Simulation summary

According to DFT-PBEsol, AlB2-type tantalum diboride has a volume of 9.1 Å³/atom. When TaB2 (P6/mmm) is measured, the volume is 8.81 Å³/atom (diffraction).

At the DFT-PBEsol level, lonsdaleite (carbon) shows an elastic constant C13 of 18.91 GPa, an elastic constant C33 of 1337 GPa, an elastic constant C44 of 461.9 GPa, a Poisson's ratio (Hill average) of 0.076, a Vickers hardness (empirical estimate) of 80.44 GPa and a longitudinal speed of sound in a polycrystal of 18.12 km/s. Measurements on C (diamond, Fd-3m) find a Poisson's ratio of 0.07 (indenter), a Vickers hardness of 7000 kgf/mm², or 68.65 GPa and a longitudinal speed of sound of 18000 m/s (average value).